First-principles data

We ran r2SCAN+rVV10 on NbInO2F2 (Pca2_1, orthorhombic) and found that its mean atomic volume is 15.4 Å³ per atom. When Al4FeV (P4/mmm, tetragonal) is calculated with r2SCAN, the net spin moment is 0.00 μB per atom. When the (0001) facet of SnCuIr3Ta3NaGeSb2 (R3m, rhombohedral) is calculated with r2SCAN (remark: may be polar), the surface energy per unit area is 0.65 J m⁻². When Rb2ZnAlAs2I (I-4m2) is calculated with r2SCANh, the mean atomic volume is 29.3 Å³ per atom. When OsAs2P2 (P2_1/c, monoclinic) (wavelength: 650, thickness: 1000, diameter: 20, bias: 1, gap: HSE06, bands: hse06) is calculated with a photodiode's simulation (drift-diffusion, with HSE06's gap and carriers and r2SCAN+rVV10's spectrum), the photodetector bandwidth is 16.05 GHz, the QE at 650 nm is 98 %, the η × f_3dB is 15.78 GHz and the saturation photocurrent density is 1611.0 A/cm². When Mo2WGaLiO8 (Cmc2_1, orthorhombic) is calculated with r2SCAN with the gap of HSE06, with independent particles, the film k at 633 nm is 0.00 and the film refractive index at 633 nm is 2.73. We ran r2SCAN+rVV10 on CaPtHf2O6 (Cmmm) and found that its net spin moment is 0.00 μB per atom. We ran r2SCAN on the (010) surface of CaGaTiN3 (Cc) and found that its ionization energy is 4.30 eV. When the (11-20) facet of Ti3Se4 (P6_3/m, hexagonal) is calculated with PBEsol, the electron work function is 4.46 eV. When WNbKO6 (F-43m, cubic) (temperature: 600) is calculated with PET-MAD, anharmonic (SCPH), on a structure that the potential relaxed and DFT didn't, the MLIP-based SCPH lowest static phonon frequency of the superlattice at 600 K is 23 cm^-1, the lowest cell-doubling ω_static (SCPH, 600 K, MLIP) is 23 cm^-1, the static frequency of the lowest-lying zone-centre optic mode at 600 K by SCPH with a machine-learning interatomic potential is 72 cm^-1, the static SCPH frequency of the lowest zone-center optical mode (when polar) at 600 K using an MLIP is 72 cm^-1, the lattice anharmonicity σ for thermal plus zero-point displacements at 600 K by SCPH with a machine-learning force field is 0.61 and the mean atomic volume at 600 K by SCPH with a machine-learned force field (MLFF) is 13.41 Å³ per atom. We ran r2SCAN on AuS (C2/m, monoclinic) and found that its mean atomic volume is 23.0 Å³ per atom. We ran r2SCAN on ErCoGe (P-62m) and found that its ρ is 9.39 g/cm³, its formation energy with respect to competing phases is 30 meV atom⁻¹ and its N(E_F) is 0.24 per eV per atom. When B1 LaP (temperature: 300) is calculated with Boltzmann equation in r2SCAN, the directionally averaged lattice thermal conductivity κ_L at 300 K from the r2SCAN phonon BTE is 13.27 W/m·K, the worst-direction phonon thermal conductivity k_ph at 300 K (Boltzmann transport, r2SCAN) is 13.27 W/m·K, the ratio of maximum to minimum directional lattice thermal conductivity at 300 K from the Boltzmann transport equation with the r2SCAN functional is 1.00, the average relative linewidth ⟨Γ/ω⟩ at 300 K from the r2SCAN phonon Boltzmann equation is 1.40 % and the wave-like tunneling fraction of the lattice thermal conductivity at 300 K from the Boltzmann transport equation with r2SCAN is 0.00 %. When TcZrHf2O (P4/mmm, tetragonal) is calculated with PBEsol, the G is 96 GPa and the Young modulus is 247 GPa. When Na3TeF (Pm-3m, cubic) (temperature: 300) is calculated with Boltzmann equation in PET-MAD, on a structure that the potential relaxed and DFT didn't, the wave-like tunneling fraction of κ_L at 300 K from the Boltzmann transport equation with a machine learning potential is 7.00 %, the four-phonon scattering fraction for heat-carrying phonons at 300 K (BTE, MLIP) is 19.0 %, the phonon mean-free-path at a normalised accumulated thermal conductivity of 0.5 at 300 K (Peierls–Boltzmann equation, ML interatomic potential) is 7.7 nm, the lattice thermal conductivity along the a axis at 300 K from the Boltzmann transport equation with a machine learning interatomic potential is 2.69 W/m·K, the MLIP-based phonon thermal conductivity in the b direction at 300 K from Boltzmann transport theory is 2.69 W/m·K and the lattice thermal conductivity along [001] at 300 K obtained by solving the BTE with MLIP force constants is 2.69 W/m·K. When GaCuGeTe4 (I-4, tetragonal) (temperature: 300) is calculated with Boltzmann equation in r2SCAN, the directionally averaged lattice thermal conductivity κ_L at 300 K from the r2SCAN phonon BTE is 4.81 W/m·K, the worst-direction phonon thermal conductivity k_ph at 300 K (Boltzmann transport, r2SCAN) is 4.38 W/m·K, the ratio of maximum to minimum directional lattice thermal conductivity at 300 K from the Boltzmann transport equation with the r2SCAN functional is 1.30, the average relative linewidth ⟨Γ/ω⟩ at 300 K from the r2SCAN phonon Boltzmann equation is 1.23 % and the wave-like tunneling fraction of the lattice thermal conductivity at 300 K from the Boltzmann transport equation with r2SCAN is 0.85 %. When CdK2GeTeSeS2 (Cm, monoclinic) is calculated with r2SCANh, the mean atomic volume is 28.1 Å³ per atom. We ran r2SCAN on NbLiO3 (Pna2_1, orthorhombic) and found that its calculated VBM–CBM gap is 3.62 eV. As measured, NbLiO3 (trigonal, R3c) has a band gap of 4.2 eV (single crystal). When SF4 (Fdd2, orthorhombic) is calculated with BSE on r2SCAN, the S K-edge linear dichroism is 1.35 Mb and the BSE depth of the lowest-energy S K-edge XAS peak below the CBM is 7.7 eV. We ran r2SCAN on V2CdO6 (C2/m, monoclinic) and found that its net spin moment is 0.00 μB per atom. We ran HSE06+D3 on beta-SeO2 (Pmc2_1, orthorhombic) and found that its mean atomic volume is 14.1 Å³ per atom. When SeO2 (P42/mbc) is measured, the volume is 14.75 Å³/atom (286 K, diffraction). We ran r2SCAN+rVV10 on the (11-20) facet of Sn2PbPoTe2 (P3m1, trigonal) and found that its surface energy per unit area is 0.44 J m⁻². When Al20Li4O31 (R3, rhombohedral) is calculated with TASK, the calculated offset of the lowest direct gap above the band gap from the TASK meta-GGA is 0.03 eV. We ran HSE06 on SiS2 (I4_122, tetragonal) and found that its calculated smallest direct band-gap energy E_g,dir is 4.07 eV, its ρ is 1.95 g/cm³ and its formation energy with respect to competing phases is 39 meV atom⁻¹. In the lab, SiS2 (orthorhombic, Ibam) shows a density of 2.04 g/cm³. When MgPtSn (P-62m) is calculated with r2SCAN, the ΔE_f is -0.65 eV atom⁻¹. We ran r2SCAN on the (013) facet of SnHgSrBa (Amm2, orthorhombic) (remark: perhaps lowered by a distortion) and found that its surface energy per unit area is 0.51 J m⁻². We ran r2SCAN on CoNaGe2O6 (P-31m, trigonal) and found that its ρ is 4.55 g/cm³, its formation energy with respect to competing phases is 8 meV atom⁻¹ and its atomization energy per atom is 4.79 eV atom⁻¹. We ran r2SCAN on LaBa2PN4 (P2_1/m, monoclinic) and found that its incompressibility is 64 GPa. We ran HSE06 on Zn2MnS3 (Imm2) and found that its calculated smallest direct band-gap energy E_g,dir is 3.43 eV. We ran r2SCAN on RuRe3Y2 (P6_3/mmc, hexagonal) and found that its mean atomic volume is 18.3 Å³ per atom. When Na2Al4O7 (P-3) is calculated with PBEsol, the mean atomic volume is 10.4 Å³ per atom. When Sr2Pb (Cmce) is calculated with HSE06 with spin-orbit coupling, the HSE06+SOC band gap is 0.00 eV, the signed inversion gap at the HSE06 level (positive if normal, negative if inverted) is -0.29 eV and the topologically nontrivial band gap calculated with HSE06 is 0.00 eV.